| Formula | Space group | Case | Method | Remark | Highest zone-center phonon frequency [cm⁻¹] | experiment |
|---|---|---|---|---|---|---|
| In2Si5 | R-3m, rhombohedral | - | PET-OMat-S (machine-learned potential) | without LO-TO splitting | 334 | - |
| CuIn4ScO8 | F-43m | - | MACE-MPA-0 (machine-learned potential) | without LO-TO splitting | 571 | - |
| ordered Ba0.5Sr0.5Sn2 | P2/m, monoclinic | - | SevenNet-0 (machine-learned potential) | without LO-TO splitting | 137 | - |
| MgGeO3 (magnesium metagermanate) | Pbca, orthorhombic | ε_biax = -2.25% in the (001) plane, all other strains zero | rigid-ion Morse (force field) | without LO-TO splitting | 1035 | unstrained MgGeO3 (Pbca): highest zone-centre phonon = 903 cm⁻¹ (powder, micro-Raman spectroscopy) |
| ordered Cd0.5Hg0.5S0.5Te0.5 | P3m1, trigonal | - | PET-MAD-S 1.6 (machine-learned potential) | without LO-TO splitting | 236 | - |
| Sc3Cd2In | P4/mmm | - | BEEF-vdW | without LO-TO splitting | 183 | - |
| HfNi4Li | F-43m, cubic | - | HSE06 | without LO-TO splitting | 385 | - |
| Mn4Co3Ni | P4/mmm, tetragonal | - | MEAM (force field) | without LO-TO splitting | 283 | - |